lithium indium selenide in P3m1
functional: LDA
formation energy: -0.80 eV per atom

lutetium niobate in I4₁/amd
functional: MACE-MPA-0 (machine-learned potential)
formation energy: -3.20 eV per atom

Ta2Nb3P5 in R-3m
functional: PBE
formation energy: -0.57 eV per atom

Al₂SbF in P-6m2
functional: LDA
formation energy: -0.68 eV per atom

ordered Cd₀.₅Zn₀.₅Se₀.₅Te₀.₅ in P3m1
functional: PET-MAD-S 1.6 (machine-learned potential)
formation energy: -0.69 eV per atom

Ba₂RuNbO₆ in P4/mmm
functional: SevenNet-l3i5 (machine-learned potential)
formation energy: -2.31 eV per atom

strontium nitride iodide in R-3m
functional: SevenNet-0 (machine-learned potential)
formation energy: -1.19 eV per atom

titania in P6₄22
functional: PBE
formation energy: -3.01 eV per atom
experimental value: TiO2 (P42/mnm): formation enthalpy -943.9 kJ/mol (298 K, CODATA review of thermochemical data)